cubic SrSi2: calculated and measured properties

### Band gap
| source | value | notes |
|---|---|---|
| PBE+D3 | 0.00 eV | calculated |
| WC | 0.00 eV | calculated |
| BLYP+D3(BJ) | 0.00 eV | calculated |
| revPBE | 0.00 eV | calculated |
| revTPSS | 0.00 eV | calculated |
| PBE+D3(BJ) | 0.00 eV | calculated |
| DFT-PBE | 0.00 eV | calculated |
| DFT (LDA) | 0.00 eV | calculated |
| DFT-PBEsol | 0.00 eV | calculated |
| rSCAN | 0.00 eV | calculated |
| SCAN | 0.00 eV | calculated |
| optB86b-vdW | 0.00 eV | calculated |
| DFT-HSE06 | 0.00 eV | calculated |
| DFT-r2SCAN | 0.00 eV | calculated |
| experiment | 0.04 eV | polycrystal, electrical transport |

### Direct gap
| source | value | notes |
|---|---|---|
| TASK | 0.20 eV | calculated |
| DFT-HSE06 | 0.05 eV | calculated |
| experiment | 0.04 eV | smallest direct gap, polycrystal, interband onset in infrared optical conductivity |